Task: estimate the rVV10 result for C14 Mn2Hf (P6_3/mmc, No. 194).
Answer: lattice constant a 4.915 Å and lattice constant c 8.175 Å
As measured, it has a = 4.995, c = 8.213 Å (diffraction).

Task: estimate the vdW-DF-cx result for ZnSeO3 (Pbca).
Answer: lattice constant a 6.209 Å, lattice constant b 12.023 Å and lattice constant c 7.124 Å
As measured, ZnSeO3 (Pbca) has a = 6.225, b = 11.976, c = 7.188 Å (diffraction, on the paper's own axes).

Task: estimate the r²SCAN result for tetragonal CsO2.
Answer: lattice constant a 4.412 Å and lattice constant c 7.426 Å
In experiments on CsO2 (I4/mmm), a = 6.293 Å (tetragonal).

Task: estimate the AM05 result for Pb3(B3O7)(NO3) (Pnma).
Answer: lattice constant a 10.558 Å, lattice constant b 8.146 Å and lattice constant c 11.143 Å
Measurements on it find a = 10.348, b = 7.891, c = 11.212 Å (293 K, diffraction, on the paper's own axes).